HSE06 predicts that Nb2 Se6 Sr1 (space group P-31m) has an onset energy of strong light absorption (abs. coeff. 10/μm) of 1.450 eV, a reflectivity at 589 nm of 35.00 %, a real part of the complex refractive index at 589 nm of 3.087, a k (589 nm) of 1.515, a real part of the complex refractive index at 193 nm of 1.780 and a k (193 nm) of 1.565.
r²SCAN predicts that Cd1 Li4 N2 (space group C2/m) (+2.4% biaxial strain in the (0001) plane, other dimensions held) has an onset energy of strong light absorption (abs. coeff. 10/μm) of 2.264 eV, a reflectivity at 589 nm of 27.87 %, a real part of the complex refractive index at 589 nm of 3.219, a real part of the complex refractive index at 193 nm of 1.415 and a k (193 nm) of 1.143.
GGA-PBEsol predicts that Ag4 C4 N4 S1 Te3 (space group Pm) has an onset energy of strong light absorption (abs. coeff. 10/μm) of 2.675 eV, a reflectivity at 589 nm of 20.16 %, a real part of the complex refractive index at 589 nm of 2.619, a real part of the complex refractive index at 193 nm of 1.725 and a k (193 nm) of 1.091.
mTASK predicts that PbFCl-type bismuthyl bromide (-4.5% biaxial strain in the (001) plane, other dimensions held) has an onset energy of strong light absorption (abs. coeff. 10/μm) of 5.106 eV, a reflectivity at 589 nm of 15.79 %, a real part of the complex refractive index at 589 nm of 2.319, a k (589 nm) of 0.000, a real part of the complex refractive index at 193 nm of 3.166 and a k (193 nm) of 1.550. Measurements on BiOBr (layered BiOBr, P4/nmm) find a refractive index of 2.2 (nanostructure, at 1550 nm, in the basal plane, spectral ellipsometry).
r²SCAN gives CuPN2 (space group I-42d) (+2.4% biaxial strain in the (001) plane, other dimensions held) an onset energy of strong light absorption (abs. coeff. 10/μm) of 3.390 eV, a reflectivity at 589 nm of 19.17 %, a real part of the complex refractive index at 589 nm of 2.557, a k (589 nm) of 0.000, a real part of the complex refractive index at 193 nm of 2.275 and a k (193 nm) of 0.772.
r²SCAN+D3(BJ) gives C3H3BrO2 (space group Cmc21) (at 4 GPa) an onset energy of strong light absorption (abs. coeff. 10/μm) of 2.969 eV, a reflectivity at 589 nm of 13.93 %, a real part of the complex refractive index at 589 nm of 2.191, a k (589 nm) of 0.000, a real part of the complex refractive index at 193 nm of 1.904 and a k (193 nm) of 0.796.
r²SCAN gives lutetium orthoaluminate (space group R3m) (on the lattice of BiAlO3) an onset energy of strong light absorption (abs. coeff. 10/μm) of 5.651 eV, a reflectivity at 589 nm of 11.58 %, a real part of the complex refractive index at 589 nm of 2.032, a k (589 nm) of 0.000, a real part of the complex refractive index at 193 nm of 2.773 and a k (193 nm) of 0.785. Experiment gives unstrained LuAlO3 (Pnma) a refractive index of 1.94 (298 K, Ce-activated).
r²SCAN predicts that Ag1 Cl6 Fr1 K1 Sc1 (space group F-43m) has an onset energy of strong light absorption (abs. coeff. 10/μm) of 4.402 eV, a reflectivity at 589 nm of 9.629 %, a real part of the complex refractive index at 589 nm of 1.900, a k (589 nm) of 0.000, a real part of the complex refractive index at 193 nm of 1.701 and a k (193 nm) of 0.265.